Calculated properties

The (110) surface of zinc-blende ZnS (space group F-43m) (17.0 Å film) was studied in PET-OMAD-S (machine-learned potential), where its surface energy equals 0.51 J/m2. Hf substituting for Ta in Ta2Nb3N5 (space group P-6m2) (1 in 8) was studied in r²SCAN+SOC (remark: doubtful), where its density of states within about 0.4 eV of the Fermi level equals 0.137 states/eV per atom. A neutral Al-on-Ge antisite in AlTi₄GeC₂ (space group P-6m2, #187) (-1.2% biaxial strain in the (0001) plane of the ordered structure, 32-atom supercell, referenced to the pure elements) was studied in SevenNet-0 (machine-learned potential), where its formation energy equals 0.31 eV. Within PET-OMat-S (machine-learned potential), the neutral C self-interstitial in HfTi₂CN₂ (space group P3m1, #156) (24-atom supercell, referenced to the pure elements) is found to have a formation energy of 5.12 eV. A nanosheet of AlCuI₄ (space group C2/m, #12) (2 ML) was studied in PBE+D3(BJ), where its mean distance to the nearest neighbour equals 2.749 Å, its height between the outermost atoms equals 9.993 Å and its mean spacing of the layers equals 6.633 Å. Within DFT-LDA, the neutral vacancy in fcc cobalt (27-atom supercell) is found to have a density of states within about 0.4 eV of the Fermi level of 1.242 states/eV per atom, a spin polarisation near the Fermi level of -46.73 %, a net spin moment of the cell of 41.38 μB and a largest spin moment on one atom of 1.670 μB. A (100) slab of titanium disilicide (roughly 7 Å in thickness, outermost Ti sites occupied by Ta) was studied in DFT (PBE), where its work function equals 4.23 eV. Within r²SCAN+D3(BJ), NbTaHf₂Te₈ (space group C2/m, #12) is found to have a formation energy of -0.69 eV/atom. SnTiSrBaO₆ (space group F-43m, #216) was studied in PBEsol+U, where its mean electron effective mass equals 0.48 m_e. The (11-20) surface of LiSn2As2 (space group R-3m) (8.0 Å film) was studied in PW91, where its work function equals 4.07 eV. A sheet of CdI2-type MgI2 (space group P-3m1) (3 layers) was studied in r²SCAN+D3(BJ), where its mean electron effective mass equals 0.40 m_e. Within DFT (PBE), Li₂F (space group P-3m1, #164) is found to have a volume of 12.3 Å³/atom. Within DFT (PBEsol), a neutral Ni vacancy in Na5NiSO2 (space group P4/mmm) (36-atom cell) (remark: doubtful) is found to have a density of states within about 0.4 eV of the Fermi level of 0.358 states/eV per atom and a spin polarisation near the Fermi level of -66.42 %. Within DFT (PBEsol), the (110) surface of Rb2BrI (space group P4/mmm) (17.7 Å film) is found to have an ionization energy of 5.74 eV. Ag₂Na₂SeTe (space group P4mm, #99) was studied in DFT-LDA, where its lattice constant a equals 4.278 Å, its lattice constant c equals 7.196 Å, its density equals 5.905 g/cm³, its mean distance to the nearest neighbour equals 2.841 Å and its mean distance from Te to its 9 nearest neighbours equals 2.980 Å. Within SCAN, BN (space group P-6m2) is found to have a computed smallest direct gap of 4.958 eV. When BN (hexagonal (h-BN), P63/mmc) is measured, the smallest direct gap is 6.45 eV (film, doped, 300 K, photocurrent excitation spectroscopy). A neutral Mg vacancy (next to 10 Cu and 2 Mg) in Mg3Cu5 (space group C222) (32-atom cell) was studied in DFT (PBEsol), where its density of states within about 0.4 eV of the Fermi level equals 0.311 states/eV per atom. A nanosheet of 2H-tin disulfide (space group P-3m1, #164) (2 ML) was studied in DFT-LDA, where its ionization energy equals 6.84 eV. Experimentally, SnS2 (P-3m1) has an ionisation energy of 6.44 eV (single crystal, 300 K, slight surface contamination, possible band bending, XPS). A nanosheet of Mo₃Se₅Te (space group Cm, #8) (2 ML) was studied in HSE06@PBE (remark: doubtful), where its ionization energy equals 4.93 eV. Within DFT (PBEsol), a neutral missing Co atom (4-fold site) in Al₂Co₃GeO₈ (space group Imm2, #44) (28-atom supercell) is found to have a density of states within about 0.4 eV of the Fermi level of 0.361 states/eV per atom, a spin polarisation near the Fermi level of -0.33 %, a net spin moment of the cell of 1.345 μB and a largest spin moment on one atom of 2.163 μB. Within HSE06@PBE, a nanosheet of indium monotelluride (space group R3m, #160) (1-layer slab) is found to have an ionization energy of 5.80 eV. Within PBE+D3(BJ), a substitutional Bi impurity at the Te site (site 1 of 4) in Mo₃WSe₄Te₄ (space group P3m1, #156) (substituted fraction x = 1/12) (remark: doubtful) is found to have a net spin moment of the cell of 0.068 μB and a largest spin moment on one atom of 0.009 μB. Within MACE-MPA-0 (machine-learned potential), a neutral Sn-on-Si antisite in SnMg₂SiN₄ (space group I-4, #82) (40-atom supercell, referenced to the pure elements) is found to have a formation energy of 3.55 eV. A (100) slab of InPd₂Lu₂ (film thickness ~8 Å, plane indexed on the ordered lattice, Sc replacing the outermost Lu atoms) was studied in DFT (PBEsol), where its mean distance to the nearest neighbour equals 2.741 Å, its height between the outermost atoms equals 5.667 Å and its distance from a replaced site to the nearest atom of the rest of the film equals 2.612 Å.